| Compound | Space group | Case | experiment | Method | Remark | Result |
|---|---|---|---|---|---|---|
| PtSnZr6 | Pm-3 | - | - | PET-OMAD-S (machine-learned potential) | - | bulk modulus 114 GPa |
| CCa3 | Cmme | - | - | GGA-PBEsol | - | formation energy 0.42 eV per atom |
| C10H6Cl2AgI4N2 | P-1 | - | - | r²SCAN+D3(BJ) | doubtful: the cells may be in different spin or electronic states, so their differences needn't come from the stated change | theoretical band gap 0.00 eV |
| Al5CoTaTi3 | P4mm | - | - | PET-OMat-S (machine-learned potential) | - | volume 15.4 Å³ per atom |
| inverse perovskite InNTi3 | - | -1% biaxial strain in the (001) plane | unstrained InNTi3 (cubic, Pm-3m): density = 6.15 g/cm³ (X-ray density) | r²SCAN | - | density 6.138 g/cm³; mean distance to the nearest neighbour 2.259 Å; shortest distance from Ti to its first shell of neighbours 2.073 Å; longest distance from Ti to its first shell of neighbours 2.144 Å; strain normal to the (001) plane 2.382 % |
| 3R-MoS2 | R3m | +1.5% shear strain between [1-100] and [0001] | MoS2 (P63/mmc): electron mass = 0.85 m_e (approximate, electron-doped surface layer, density of order 1e13 cm-2, ARPES) | HSE06+D3 | doubtful | mean electron effective mass 0.60 electron masses |
| Cd4MgSeTe4 | R3m | - | - | PBE0-1/3 | - | theoretical smallest direct gap 2.514 eV |
| Ni4SbSn3 | Pmm2 | - | - | DFT-LDA | - | density of states within about 0.4 eV of the Fermi level 0.498 states/eV per atom |
| Cd5SeTe4 | I-4m2 | - | Cd5SeTe4 (alloy, F-43m): band gap = 1.43 eV (photoluminescence) | TM | - | theoretical smallest direct gap 0.806 eV |
| Hf2S5Te3Zr2 | Pm | - | - | rev-vdW-DF2 | - | formation energy -1.39 eV per atom |
| K2NiF4-type O4Sr2Ti | - | +4.5% shear strain between [110] and [001] | - | SCAN | doubtful | hole mass (harmonic mean over directions) 1.525 m_e |
| ZnSnBi2 | Pmmn | -1% uniaxial strain along [001] | - | GGA-PBEsol | - | volume 26.5 Å³ per atom |
| NiSeO3 | Pnma | - | - | MACE-MPA-0 (machine-learned potential) | not the ground state | volume 11.5 Å³ per atom |
| YPt2B2C | I4/mmm | +1% uniaxial strain along [001] | - | r²SCAN+SOC | - | volume 12.9 Å³ per atom |
| Ta4TiAl3 | Fmmm | on the lattice of Zr4TiAl3 | - | r²SCAN | - | theoretical band gap 0.00 eV |
| In4La2RhSi2 | I4/mmm | - | - | GGA-PBEsol | - | volume 23.2 Å³ per atom |
| Ag5Ni3Pt | Imm2 | spins ferromagnetic | - | GGA-PBEsol | - | theoretical band gap 0.00 eV |
| SrLaZn2Si2 | P-3m1 | +0.75% biaxial strain in the (0001) plane | - | r²SCAN | - | density of states within about 0.2 eV of the Fermi level 0.371 states/eV per atom; energy relative to the unstrained cell 1.277 meV/atom; mean in-plane stress, positive in tension 1.222 GPa |
| CdHg2MgSe4 | P-1 | -1.2% biaxial strain in the (010) plane | - | r²SCAN | - | longest distance from Hg to its first shell of neighbours 2.501 Å; strain normal to the (010) plane 0.931 % |
| Hg3ZnSe2Te2 | R3m | - | - | r²SCAN | - | lattice constant a 4.422 Å; lattice constant c 43.68 Å; density 7.274 g/cm³; mean distance to the nearest neighbour 2.670 Å |
| Ba4GeBr10 | I4/m | - | - | PBE0 | - | theoretical band gap 4.75 eV |
| Mo8Ni2Ta | C2/m | - | - | EAM (force field) | - | volume 15.3 Å³ per atom |
| Co2GeSi2V | P4/mmm | - | - | MACE-MPA-0 (machine-learned potential) | - | bulk modulus 212 GPa |
| F2MnS6 | C2/m | - | - | HSE | - | largest spin moment on one atom 4.263 μB |